Within MS-B86bl, CuAu-type PtNi (remark: doubtful: the cells may be in different spin or electronic states, so their differences needn't come from the stated change) is found to have a density of states within about 0.4 eV of the Fermi level of 1.059 states/eV per atom, a spin polarisation near the Fermi level of -40.40 % and a largest spin moment on one atom of 0.870 μB. In experiments on Ni0.5Pt0.5 (alloy, Fm-3m), the ordered moment is 0.28 μB (for Ni, magnetic diffuse neutron scattering).
intermetallic CaCu2Al(10-10) surface (P6_3/mmc, #194) (7.3 Å thick layer) was studied in HSE06 (remark: doubtful: it includes the strain energy of another functional's geometry), where its surface energy equals 1.33 J/m2.
The (001) surface of Nb4CrN5 (I4/m) (8.6 Å film) was studied in HSE06, where its work function equals 2.89 eV.
ordered Ta1.5Nb0.5Au (Fmm2, #42) was studied in r2SCAN, where its density of states within about 0.4 eV of the Fermi level equals 0.795 states/eV per atom and its energy of mixing from Nb2Au and Ta2Au in the I4/mcm structure equals -0.513 meV/atom.